Calculated properties

| Formula | Space group | System | Functional | Remark | Result | observed |
|---|---|---|---|---|---|---|
| PtAl2 | Fm-3m | on the lattice of PtIn2 | DFT (PBE) | - | density of states within about 0.2 eV of the Fermi level 0.474 states/eV per atom; mean Fermi velocity 9.060 10⁵ m/s; shear modulus (Hill average) 27.14 GPa; Young's modulus (Hill average) 61.18 GPa; elastic constant C11 57.21 GPa; elastic constant C12 12.41 GPa | - |
| Rb2CrMo3O12 | R-3m | - | r2SCAN meta-GGA | - | largest spin moment on one atom 1.920 μB | - |
| SrCaZr2O6 | Cmmm | - | MACE-MPA-0+D3(BJ) (machine-learned potential) | - | formation energy -3.4 eV per atom | - |
| ordered In0.5Al0.5GaO3 | #8 | +2.4% uniaxial strain along [100] | r2SCAN0 | - | calculated smallest direct gap 5.055 eV | - |
| Ga5AlP3As3 | #8 | - | PET-OMat-S (machine-learned potential) | - | bulk modulus 67 GPa | - |
| rhombohedral Cr2Se3 | - | +2.4% biaxial strain in the (0001) plane | optB86b-vdW | - | largest spin moment on one atom 3.025 μB | unstrained Cr2Se3 (R-3): ordered moment 2.6 μB (for Cr, 6.5 K, quoted from the magnetic structure study of Adachi et al.) |
| TaOCl3 | #136 | at 1.5 GPa | DFT-LDA | - | calculated smallest direct gap 2.967 eV | - |
| ordered Hf0.5Zr0.5O2 | #11 | -0.5% biaxial strain in the (010) plane | DFT (PBE) | - | calculated smallest direct gap 4.315 eV | - |
| HfNiGe | #216 | - | r2SCAN meta-GGA | - | elastic constant C44 96.28 GPa | - |
| CdHgTe2 | P3m1 | +1.5% biaxial strain in the (0001) plane, other dimensions held | PET-MAD-S 1.6+D3(BJ) (machine-learned potential) | - | lowest optical phonon at the zone centre (negative if imaginary) 25.84 cm⁻¹ | - |
| 1T-HfSe2 | #164 | +1.6% biaxial strain in the (0001) plane, other dimensions held | optB88-vdW | - | lowest optical phonon at the zone centre (negative if imaginary) 86.38 cm⁻¹ | - |
| alpha-cristobalite-like CO2 | P41212 | - | HSE06@PBE | - | calculated band gap 9.0 eV | - |
| ordered W0.75Mo0.25S2 | #25 | -1.2% biaxial strain in the (010) plane | GW (G0W0 from PBE) | - | calculated band gap 1.3 eV | W0.75Mo0.25S2 (alloy, P63/mmc): band gap 2.27 eV (1 layer, 300 K, scanning tunnelling spectroscopy) |
| HfZrTi2O8 | Amm2 | - | HSE06 hybrid DFT | - | calculated smallest direct gap 3.909 eV | - |
| Ca2RuNbO6 | #87 | - | MACE-MPA-0 (machine-learned potential) | without LO-TO splitting | highest zone-center phonon 740 cm⁻¹ | - |
| quartz (SiO2) | #154 | - | SevenNet-0 (machine-learned potential) | - | volume 13 Å³ per atom | volume 12.57 Å³/atom (diffraction) |
| CrTiHfN3 | #156 | - | DFT-LDA | - | magnetic moment 0.3 μB per atom | - |
| Sc2InAl3N6 | #38 | +2% biaxial strain in the (001) plane, other dimensions held | DFT (PBE) | doubtful | longest distance from Al to its first shell of neighbours 2.243 Å | - |
| In3P2As | #31 | - | r2SCAN meta-GGA | - | density 5.004 g/cm³; mean distance to the nearest neighbour 2.569 Å; lattice constant a 4.224 Å; lattice constant b 12.68 Å; lattice constant c 5.962 Å | - |
| naquite (FeSi) | - | -1% biaxial strain in the (111) plane | r2SCAN meta-GGA | - | volume 11 Å³ per atom | - |
| ordered Ga0.25Sc0.25Al0.25In0.25N | #8 | - | PET-MAD-S 1.6 (machine-learned potential) | - | volume 10 Å³ per atom | - |
| α-Li3Sb | - | - | DFT (PBEsol) | without LO-TO splitting | highest zone-center phonon 424 cm⁻¹ | - |
| Ga2PN | #115 | - | MACE-MPA-0 (machine-learned potential) | - | shear modulus (Hill average) 35.56 GPa; Young's modulus (Hill average) 92.92 GPa; elastic constant C11 132.7 GPa; elastic constant C12 39.08 GPa; elastic constant C13 64.39 GPa; elastic constant C33 120.1 GPa | - |
| MgGeN2 | #156 | - | DFT (PBE) | - | elastic constant C44 55.62 GPa; Poisson's ratio (Hill average) 0.267; longitudinal speed of sound in a polycrystal 7.250 km/s; transverse speed of sound in a polycrystal 4.088 km/s; elastic Debye temperature 586.2 K | - |